{"formula": "VMoN2", "sg": "P63/mmc", "xc": "MACE-MPA-0 (machine-learned potential)", "cell volume per atom [Å³/atom]": 9.5}
{"formula": "3R-niobium(IV) sulfide", "sg": "R3m", "xc": "rev-vdW-DF2", "cell volume per atom [Å³/atom]": 19.2}
{"formula": "TiMo₃S₆Se₂", "sg": "Cm", "xc": "PET-MAD-S 1.6+D3(BJ) (machine-learned potential)", "cell volume per atom [Å³/atom]": 18.7}
{"formula": "RuIrCo", "sg": "P3m1", "xc": "DFT (LDA)", "cell volume per atom [Å³/atom]": 12.5}
{"formula": "potassium metaniobate", "sg": "Pm3̄m", "xc": "DFT-PBEsol", "cell volume per atom [Å³/atom]": 12.7, "experiment": "KNbO3 (P4mm): volume = 12.98 Å³/atom (diffraction)"}
{"formula": "Td-tungsten(IV) telluride", "xc": "r2SCAN+D3(BJ)", "cell volume per atom [Å³/atom]": 26.1}
{"formula": "Mn₃ZnN", "sg": "Pm3̄m", "xc": "DFT-PBEsol", "cell volume per atom [Å³/atom]": 10.4}
{"formula": "InAlS3", "sg": "R32", "xc": "r2SCAN+D3(BJ)", "cell volume per atom [Å³/atom]": 19.4}